First-principles data

PET-OMat-S (machine-learned potential) predicts that CsKNa2S2 in P4mm has a B_0 of 21 GPa.
DD-PBE0 gives KAgB2O4 in Cm a calculated VBM–CBM gap of 6.68 eV.
r2SCAN gives Sc3SiTe2 in C2/m a density ρ of 4.837 g/cc, a mean nearest-neighbor separation of 2.778 Å and an average distance between Te and its 6 nearest neighbours of 2.967 Å.
HISS gives VCr3Se5S in P1 a net spin moment of 1.10 Bohr magnetons per atom.
PBEsol predicts that MgZrRh in P4/nmm has a volume of 17.9 Å3/atom.
r2SCAN+D3(BJ) predicts that W2SnS3Se3 in Cm (+1.6% biaxial strain in the (001) plane) has a largest S–ligand distance in the first coordination shell of 2.720 Å and an out-of-plane strain ε_⊥ for the (001) orientation of -0.990 %.
PBEsol gives Ga2B4As3Sb3 in P3m1 (+2% biaxial strain in the (0001) plane, other dimensions held) (remark: without LO-TO splitting) a highest Γ-point phonon frequency of 631 cm^-1.
r2SCAN predicts that In4PSb3 in R3m (-3% biaxial strain in the (0001) plane) has a near-Fermi-level density of states (DOS, window half-width ≈ 0.2 eV) of 0.033 states/eV per atom, a total energy per atom referenced to zero strain of 19.16 meV/atom and a direction-averaged in-plane stress σ_ip (positive for tension) of -3.251 GPa.
LDA gives Mg3ZnO4 in C2/m a volume of 9.2 Å3/atom.
HSE06+D3 predicts that HfSeH2 in R-3m (-3% biaxial strain in the (0001) plane) has an out-of-plane strain ε_⊥ for the (0001) orientation of 1.161 %.
PBEsol gives CsRbZn2As2 in P-3m1 an E_f of -0.42 eV per atom.
MS-PBEl gives ZrTiAs2 in P-6m2 a volume of 18.8 Å3/atom.
PBEsol predicts that AlB3P2Sb2 in Cmm2 (at 3 GPa) has a minimum optical phonon frequency ω_min at the Γ point (imaginary modes negative) of 94.37 cm^-1.
r2SCAN predicts that Sc2BiSb5S12 in P1 has an average distance between Sb and its 6 nearest neighbours of 2.876 Å.
r2SCAN gives Co2Al2Si in P-3m1 (remark: without LO-TO splitting) a highest Γ-point phonon frequency of 399 cm^-1.
HISS+SOC gives CsBrF6 in R-3m (+2.25% biaxial strain in the (11-20) plane) a volume of 20.6 Å3/atom. Measurements on unstrained CsBrF6 (R-3) find a volume of 17.48 Å³/atom (diffraction).
HSE06 predicts that ZrNbTi2Si4 in Pm (remark: doubtful: it includes the strain energy of another functional's geometry) has an E_f of -0.82 eV per atom.
sX-LDA predicts that Ag2InBS4 in I-4 (+2% biaxial strain in the (001) plane) has a calculated minimum direct energy gap of 2.124 eV.
r2SCAN gives IrPdZnGa in F-43m a near-Fermi-level density of states (DOS, window half-width ≈ 0.2 eV) of 0.369 states/eV per atom, a Fermi-surface average of v_F of 6.482 10⁵ m/s, a Drude plasma energy ħω_p averaged over directions of 6.292 eV and a directionally averaged resistivity–mean free path product of 10.67 10⁻¹⁶ Ω m².
r2SCAN predicts that HgCdC4N4S4 in I-4 (+1.5% uniaxial strain along [100]) has a volume of 20.5 Å3/atom.
HSE06 predicts that ordered Sn0.4Ge0.2Si0.4 in R-3m (remark: doubtful) has a calculated minimum direct energy gap of 0.390 eV.
r2SCAN gives BaAgSn3 in I4mm a near-Fermi-level density of states (DOS, window half-width ≈ 0.2 eV) of 0.248 states/eV per atom.
SevenNet-l3i5 (machine-learned potential) predicts that Co2NiGe2 in R3m (+1.6% uniaxial strain along [11-20], other dimensions held) has a total energy per atom referenced to zero strain of 2.427 meV/atom and a tension-positive uniaxial stress of 3.924 GPa.
LAK predicts that SrNi2P2 in I4/mmm has a near-Fermi-level density of states (DOS, window half-width ≈ 0.2 eV) of 0.593 states/eV per atom.